As measured, MgO (Fm-3m) has a band gap of 7.8 eV (direct). At the LDA level, zinc blende MgO shows a theoretical smallest direct gap of 3.523 eV.
At the TPSS level, rhombohedral MgScGaO₄ in No. 160 shows a theoretical smallest direct gap of 3.249 eV.
In the lab, NaNbO3 (Pbcm) shows a smallest direct gap of 4.45 eV (295 K, spectroscopic ellipsometry). At the PW91 level, rhombohedral NaNbO₃ in No. 160 shows a theoretical smallest direct gap of 3.418 eV.
According to rev-vdW-DF2, orthorhombic Al₃B₅N₈ in No. 25 (at 6 GPa) has a theoretical smallest direct gap of 2.998 eV.
At the HSE06+D3(BJ)-ATM level, rhombohedral ordered ScIn₀.₅Ga₀.₅O₃ in No. 146 (-2% biaxial strain in the (11-20) plane) shows a theoretical smallest direct gap of 5.614 eV.
At the GGA-PBE level, cubic HfSiO₄ in No. 216 shows a theoretical smallest direct gap of 4.699 eV.
When HfSe2 (P-3m1) is measured, the smallest direct gap is 2.02 eV (1T, reflectivity). According to GW (G₀W₀@PBE), 1T-HfSe₂ in No. 164 has a theoretical smallest direct gap of 2.210 eV.
At the PBE0@PBE level, In2AlGaO6 in R3 (-2% biaxial strain in the (0001) plane) shows a theoretical smallest direct gap of 4.423 eV.
In experiments on BaSnO3 (Pm-3m), the smallest direct gap is 3.1 eV (cubic perovskite, single crystal, optical transmission). According to PBE0@PBE, cubic BaSnO₃ has a theoretical smallest direct gap of 3.662 eV.
According to r2SCAN+D4, orthorhombic AgNO₂ in No. 44 (-1.2% uniaxial strain along [100]) has a theoretical smallest direct gap of 1.701 eV.
According to PBE0@PBE, monoclinic LaBrCl₂ in No. 6 (+3% uniaxial strain along [100]) has a theoretical smallest direct gap of 6.841 eV.
At the PBE0+D3(BJ)-ATM level, monoclinic ordered In₀.₃₇₅Ga₀.₃₇₅Al₀.₂₅N in No. 8 shows a theoretical smallest direct gap of 2.527 eV.
In experiments on unstrained BaTiO3 (Pm-3m), the band gap is 3.41 eV (thermal gap from high-temperature equilibrium conductivity (above 600 C), conductivity minimum vs PO2). At the vdW-DF-cx level, cubic BaTiO₃ (+0.5% uniaxial strain along [110]) shows a theoretical smallest direct gap of 1.882 eV.
According to revPBE, trigonal Ge₂As₂Te₅ in No. 164 (+1.5% uniaxial strain along [11-20]) (remark: doubtful: the k-points may have missed a band edge, or a crossing of bands) has a theoretical smallest direct gap of 0.358 eV.
According to B3LYP, CuAlSiSe4 in I-4 (+3% biaxial strain in the (001) plane, other dimensions held) has a theoretical smallest direct gap of 2.886 eV.
According to HSE06@PBE, orthorhombic ZrGeO₄ in No. 65 (+3% uniaxial strain along [100]) has a theoretical smallest direct gap of 3.133 eV.